{"formula": "NaCuH₂O₂", "sg": "C2, no. 5", "xc": "PBEsol", "volume [Å3/atom]": 9.1}
{"formula": "rock-salt HfN", "sg": "Fm-3m", "xc": "BLYP", "volume [Å3/atom]": 12.1, "measured": "volume = 11.53 Å³/atom (diffraction)"}
{"formula": "Sc₂TaNbO₈", "sg": "P2, no. 3", "xc": "r2SCAN", "volume [Å3/atom]": 11.7}
{"formula": "Hf₃NbN₄", "sg": "C2/m, no. 12", "xc": "PET-OMat-S (machine-learned potential)", "volume [Å3/atom]": 11.5}
{"formula": "AuAg", "sg": "R3̄m, no. 166", "xc": "PBE", "volume [Å3/atom]": 17.8}
{"formula": "Hf₂SnSiO₈", "sg": "Immm, no. 71", "xc": "MACE-MPA-0 (machine-learned potential)", "volume [Å3/atom]": 11.4}
{"formula": "Cd3SSe2", "sg": "Imm2", "xc": "PBE", "volume [Å3/atom]": 28.6}
{"formula": "BaCaLuAsO₆", "sg": "P4₂/mmc, no. 131", "case": "biaxially strained by +2% in the (001) plane", "xc": "PBE", "volume [Å3/atom]": 13.5}
{"formula": "K₂TaNbSe₆", "sg": "Fm3̄m, no. 225", "case": "at 4 GPa", "xc": "MACE-MPA-0 (machine-learned potential)", "volume [Å3/atom]": 25.4}
{"formula": "AuBiSe2", "sg": "P3m1", "xc": "PBEsol", "volume [Å3/atom]": 28.6}
{"formula": "Al₂PAs", "sg": "R3m, no. 160", "case": "biaxially strained by -2.4% in the (0001) plane", "xc": "PBEsol", "volume [Å3/atom]": 20.9}
{"formula": "GaAl₂As₃", "sg": "Imm2, no. 44", "case": "at 1.5 GPa", "xc": "PBEsol", "volume [Å3/atom]": 22.4}
{"formula": "CrMoN₂", "sg": "P6₃/mmc, no. 194", "case": "biaxially strained by +1.2% in the (0001) plane", "xc": "r2SCAN", "volume [Å3/atom]": 9.2}
{"formula": "In₂SeS", "sg": "P3̄m1, no. 164", "case": "biaxially strained by -0.5% in the (0001) plane", "xc": "PBEsol+D3(BJ)", "volume [Å3/atom]": 26.1}
{"formula": "half-Heusler YNiBi", "sg": "F4̄3m, no. 216", "xc": "r2SCAN", "volume [Å3/atom]": 22.4}
{"formula": "CdZnO₂", "sg": "P3m1, no. 156", "case": "biaxially strained by -2.4% in the (0001) plane", "xc": "PBE", "volume [Å3/atom]": 14.3}
{"formula": "hexagonal Gd₂O₃", "case": "biaxially strained by +1% in the (0001) plane", "xc": "SevenNet-l3i5 (machine-learned potential)", "volume [Å3/atom]": 14.6, "measured": "unstrained Gd2O3 (Ia-3): volume = 15.70 Å³/atom (diffraction)"}
{"formula": "1T-TaSe₂", "case": "biaxially strained by -1.5% in the (0001) plane", "xc": "PBE+D3(BJ)", "volume [Å3/atom]": 20.5, "measured": "unstrained TaSe2 (P63/mmc): volume = 21.58 Å³/atom (diffraction)"}
{"formula": "MnPt₃", "sg": "P4/mmm, no. 123", "xc": "PBE", "remark": "not the ground state", "volume [Å3/atom]": 15.1, "measured": "MnPt3 (Pm-3m): volume = 14.80 Å³/atom (diffraction)"}
{"formula": "GeMoO₅", "sg": "Pmn2₁, no. 31", "case": "+1.5% axial strain in the [010] direction", "xc": "PBEsol", "volume [Å3/atom]": 12.4}
{"formula": "GaAsP₂S₆", "sg": "P2₁, no. 4", "xc": "rev-vdW-DF2", "volume [Å3/atom]": 22.2}
{"formula": "In₂GaAl₃P₆", "sg": "Cm, no. 8", "xc": "PBE", "volume [Å3/atom]": 22.6}
{"formula": "Ta₄NbC₅", "sg": "R3̄m, no. 166", "case": "biaxially strained by +2% in the (0001) plane", "xc": "LDA", "volume [Å3/atom]": 11.1}
{"formula": "Rb₂K₃Cl₅", "sg": "C2/m, no. 12", "case": "biaxially strained by -1% in the (001) plane", "xc": "PBEsol", "volume [Å3/atom]": 27.0}
{"formula": "BaMoO3", "sg": "Pm-3m", "case": "at 20 GPa", "xc": "PET-OMAD-S (machine-learned potential)", "volume [Å3/atom]": 11.9}
{"formula": "TiSiO₄", "sg": "R3̄m, no. 166", "xc": "MACE-MPA-0 (machine-learned potential)", "volume [Å3/atom]": 20.6}
{"formula": "Pt₃NiGeSi₃", "sg": "Pm, no. 6", "case": "at 4 GPa", "xc": "SevenNet-l3i5 (machine-learned potential)", "volume [Å3/atom]": 14.6}
{"formula": "Au", "sg": "Fm-3m", "xc": "LDA", "volume [Å3/atom]": 16.5, "measured": "volume = 16.88 Å³/atom (293 K, diffraction)"}
{"formula": "Pb₂ZrTiO₄S₂", "sg": "I4mm, no. 107", "xc": "PBE", "volume [Å3/atom]": 18.3}
{"formula": "MnCo₃Ni", "sg": "R3m, no. 160", "xc": "PBEsol", "volume [Å3/atom]": 10.3}
{"formula": "hcp Cd", "sg": "P63/mmc", "case": "+1.5% uniaxial strain along [11-20]", "xc": "PBEsol", "volume [Å3/atom]": 20.9, "measured": "unstrained Cd (P63/mmc): volume = 21.59 Å³/atom (diffraction)"}
{"formula": "cassiterite (SnO₂)", "case": "+0.75% axial strain in the [100] direction", "xc": "PW91", "volume [Å3/atom]": 12.6, "measured": "unstrained SnO2 (P42/mnm): volume = 11.91 Å³/atom (diffraction)"}